Computed values

| compound | space group | case | functional | volume per atom [Å3/atom] | observed |
|---|---|---|---|---|---|
| calcium zinc nitride (Ca2ZnN2) | I4/mmm | +2.4% uniaxial strain along [110] | PET-MAD-S 1.6 (machine-learned potential) | 16 | unstrained Ca2ZnN2 (I4/mmm): volume = 16.26 Å³/atom (diffraction) |
| strontium palladium oxide (Sr2PdO3) | Immm | +2.4% biaxial strain in the (001) plane | r²SCAN | 16 | unstrained Sr2PdO3 (Immm): volume = 15.10 Å³/atom (diffraction) |
| PtCuSn2 intermetallic | Pnnm | - | PET-OMAD-S (machine-learned potential) | 19 | - |
| Co2Ni2SiGe | P-6m2 | - | PET-OMat-S (machine-learned potential) | 11 | - |
| Ge2Sb2Se2Te3 | Cm | -1.2% biaxial strain in the (001) plane | GGA-PBEsol | 27 | - |
| Cd2Mg3S4Te | R3m | - | GGA-PBE | 26 | - |
| Sc2InN3 | Immm | -2.4% uniaxial strain along [100] | GGA-PBE | 12 | - |
| YSc4AlN6 | Pm | - | GGA-PBEsol | 11 | - |
| ZrTaCSi | P4/mmm | - | GGA-PBE | 15 | - |
| LaPb3 intermetallic | Pm-3m | - | GGA-PBE | 32 | volume = 30.16 Å³/atom (diffraction) |
| tungsten phosphide (WP) | Fm-3m | at 2.5 GPa | optB86b-vdW | 15 | WP (Pnma) at ambient pressure: volume = 14.39 Å³/atom (diffraction) |
| Pt2GeSi | P21/m | - | r²SCAN+rVV10 | 16 | - |
| strontium titanium tantalum oxide (Sr2TiTaO6) | P4/mmm | -3% uniaxial strain along [100] | GGA-PBE | 13 | - |
| A15 Ti3Hg | - | - | GGA-PBEsol | 17 | volume = 17.44 Å³/atom (diffraction) |
| Re3Bi2S3 | P-62m | - | PET-OMAD-S (machine-learned potential) | 19 | - |
| magnesium chromium oxide (MgCr2O4) | I41/amd | +2% biaxial strain in the (001) plane | PET-OMat-S (machine-learned potential) | 11 | unstrained MgCr2O4 (I41/amd): volume = 10.31 Å³/atom (diffraction) |
| AlB2Sb3 | P-3m1 | - | PBE+D3(BJ) | 20 | - |
| CoFe | Amm2 | - | MEAM (force field) | 11 | CoFe (Pm-3m): volume = 11.66 Å³/atom (diffraction) |
| SiGe | P63/mmc | - | r²SCAN | 18 | - |
| eta2-AlCu | C2/m | +2% biaxial strain in the (001) plane | GGA-PBEsol | 14 | unstrained AlCu (C2/m): volume = 14.03 Å³/atom (diffraction) |
| Cs2Ge2Cl3Br3 | Cm | -1.2% biaxial strain in the (001) plane | SevenNet-0 (machine-learned potential) | 37 | - |
| cobalt arsenide (CoAs2) | Pnnm | -1% uniaxial strain along [100] | PET-OMAD-S (machine-learned potential) | 15 | unstrained CoAs2 (P21/c): volume = 15.42 Å³/atom (diffraction) |
| ScTaTi4 | F-43m | - | PET-OMat-S (machine-learned potential) | 19 | - |
| Fe7Ru intermetallic | P-6m2 | - | r²SCAN | 10 | - |